DFT results

We ran PET-OMAD-S (machine-learned potential) on Ir2Cu (space group I4/mcm) (biaxially strained by -2% in the (001) plane) and found that its average volume per atom is 13 Å³/atom.

When cubic columbium carbide is calculated with PBE, the average volume per atom is 11 Å³/atom. Experiment gives NbC (Fm-3m) a volume of 11.16 Å³/atom (diffraction).

When AlP (aluminum monophosphide) (space group P-6m2) is calculated with PBE, the average volume per atom is 17 Å³/atom.

When SiSe2 (space group C2) is calculated with PBE+D3, the average volume per atom is 31 Å³/atom. Experimentally, SiSe2 (Ibam) has a volume of 28.25 Å³/atom (diffraction).

When Hf2Ti3CN4 (space group R3m) (biaxially strained by -1% in the (0001) plane) is calculated with MACE-MPA-0 (machine-learned potential), the average volume per atom is 10 Å³/atom.

We ran PBE+U on CaCoB3O7 (space group Cmme) and found that its average volume per atom is 9 Å³/atom.

We ran r2SCAN+rVV10 on CrCl3 (chromic chloride) (space group P3212) (remark: doubtful: the cell's symmetry or starting geometry may have kept it from a lower structure) and found that its average volume per atom is 24 Å³/atom. In the lab, it shows a volume of 22.60 Å³/atom (diffraction).

We ran MACE-MPA-0+D3(BJ) (machine-learned potential) on rutile zinc(II) fluoride (uniaxial strain ε = +0.8% along [100]) and found that its average volume per atom is 12 Å³/atom. When unstrained ZnF2 (P42/mnm) is measured, the volume is 11.56 Å³/atom (diffraction).

We ran PET-OMat-S (machine-learned potential) on laurite (ruthenium(IV) sulfide) and found that its average volume per atom is 15 Å³/atom. In the lab, RuS2 (Pa-3) shows a volume of 14.72 Å³/atom (diffraction).

When CdZnSnO4 (space group Pmc21) (under an applied pressure of 4 GPa) is calculated with WC, the average volume per atom is 12 Å³/atom.

We ran PET-OMAD-S (machine-learned potential) on ordered W0.5Mo0.5Ru3 (space group P-6m2) (uniaxial strain ε = +1% along [0001]) and found that its average volume per atom is 14 Å³/atom.

When ordered Ge0.25Si0.75O2 (space group P3) is calculated with MACE-MPA-0 (machine-learned potential), the average volume per atom is 17 Å³/atom.